Computed values

Formula & Symmetry & Case & Functional & Remark & Bulk modulus [GPa] & measured \\
\hline
α-Sr3(PO4)2 & R-3m & on the r2SCAN structure & RPA & - & 101 & bulk modulus 89.5 GPa (powder, room-temperature synchrotron XRD in multianvil press to 20 GPa) \\
dolomite CaMgC2O6 & - & - & r2SCAN, Reuss's bound, as under hydrostatic pressure & - & 96 & bulk modulus 94.9 GPa (dolomite, single crystal, 298 K, adiabatic) \\
Ni3Si & Pm-3m & - & B3LYP & - & 203 & - \\
MoB-type WB & - & - & PBE & - & 343 & bulk modulus 381 GPa (powder, radial X-ray diffraction in a diamond anvil cell to 36 GPa) \\
perovskite SnCaO3 & - & - & r2SCAN+D3 & - & 170 & bulk modulus 163 GPa \\
CuAs2O4 & P42/mbc & - & RPBE & it relaxed far from the starting structure & 6 & - \\
Ti2InC & P63/mmc & - & LAK & - & 132 & bulk modulus 148 GPa (211 MAX phase, hexagonal, powder, 300 K, high-pressure synchrotron XRD in DAC) \\
LiF & Fm-3m & on the r2SCAN structure & RPA & - & 78 & bulk modulus 67.1 GPa (rocksalt, 293 K) \\
rock-salt TiC & Fm-3m & - & HSE06+D3 & - & 296 & bulk modulus 240 GPa \\
pyrope (Al2Mg3Si3O12) & - & - & PET-OMAD, Reuss's bound at 300 K, on a structure that the potential relaxed and DFT didn't & - & 155 & bulk modulus 166 GPa (garnet (pyrope)) \\
211 MAX phase AlV2C & - & - & LAK & - & 187 & bulk modulus 201 GPa (MAX phase) \\
B1 YbTe & - & - & AM05 & - & 43 & bulk modulus 46 GPa (298 K) \\
Bi2MnTe4 & R-3m & - & PBE0, Reuss's bound, as under hydrostatic pressure & - & 12 & - \\
chalcopyrite ZnSiP2 & No. 122 & - & HSE06 & - & 92 & bulk modulus 97.5 GPa (powder) \\
Th3P4-type Hf3N4 & - & - & MS2 & - & 262 & bulk modulus 227 GPa (powder, compression measurements) \\
α-BiB3O6 & No. 5 & - & SCAN & - & 53 & bulk modulus 38 GPa (high-pressure powder XRD) \\